Calculated properties

Q: What does PET-MAD-S 1.6 (machine-learned potential) give for Zr<sub>4</sub>ZnCd (P4/nmm, #129)?
A: The volume is 21.2 Å³ per atom.

Q: What does SCAN give for Ba2CuO3 (Immm) (+2.4% biaxial strain in the (001) plane)?
A: The density of states within about 0.2 eV of the Fermi level is 0.115 states/eV per atom, the energy relative to the unstrained cell is 8.238 meV/atom and the mean in-plane stress, positive in tension is 3.417 GPa.

Task: estimate the r²SCAN result for Mn3Nb2Ru3 (Cmmm) (on the lattice of Nb2V3Ru3).
Answer: mean distance to the nearest neighbour 2.654 Å and mean distance from the Mn site to its first shell of neighbours 2.802 Å

Q: What does LDA give for face-centered cubic platinum (-3.6% axial strain along [001] at fixed cross-section)?
A: The density of states within about 0.2 eV of the Fermi level is 1.734 states/eV per atom and the mean Fermi velocity is 4.405 10⁵ m/s.

Task: estimate the GGA-PBEsol result for Ac2SeTeCl2 (P-3m1).
Answer: energy of formation -2.00 eV per atom

Q: What does PET-OMAD-S (machine-learned potential) give for beta′-CuZn (biaxially strained by +1.5% in the (111) plane)?
A: The volume is 12.6 Å³ per atom.
In experiments on unstrained CuZn (Pm-3m), the volume is 12.77 Å³/atom (diffraction).

Task: estimate the r²SCAN result for Ni4Cu5Al3 (P3m1).
Answer: density of states within about 0.4 eV of the Fermi level 0.450 states/eV per atom

Q: What does RPA@r²SCAN give for CoPtNi2Si4 (I4mm) (remark: doubtful: it includes the strain energy of another functional's geometry)?
A: The energy of formation is -0.20 eV per atom.

Q: What does PBEsol+SOC give for IrCuO4 (Cmmm)?
A: The net moment is 0.05 μB per atom.

Task: estimate the SevenNet-l3i5 (machine-learned potential) result for MnCo<sub>7</sub> (Fm-3m, #225) (biaxially strained by +2% in the (001) plane).
Answer: volume 10.5 Å³ per atom

Task: estimate the LDA result for elemental sulfur (S) (C2/m, #12).
Answer: volume 19.8 Å³ per atom
When S (Fddd) is measured, the volume is 25.76 Å³/atom (298 K, diffraction).

Task: estimate the MEAM (force field) result for MnCo<sub>2</sub>Ni<sub>9</sub> (P4/mmm, #123) (remark: without LO-TO splitting).
Answer: top optical phonon 318 cm⁻¹

Task: estimate the GGA-PBEsol result for WPd<sub>2</sub>Ni<sub>2</sub> (C2/m, #12).
Answer: density of states within about 0.2 eV of the Fermi level 0.813 states/eV per atom

Q: What does BLYP give for TiTaNiCu<sub>2</sub> (P4/nmm, #129)?
A: The volume is 14.4 Å³ per atom.

Task: estimate the HSE result for ZnMg<sub>2</sub>S<sub>3</sub> (P3m1, #156).
Answer: calculated smallest direct gap 3.774 eV

Task: estimate the r²SCAN result for Mg2ZnAl (Amm2).
Answer: density 3.154 g/cm³, mean distance to the nearest neighbour 2.722 Å, lattice constant a 4.376 Å, lattice constant b 3.193 Å, lattice constant c 10.62 Å and shortest distance from Zn to another atom 2.603 Å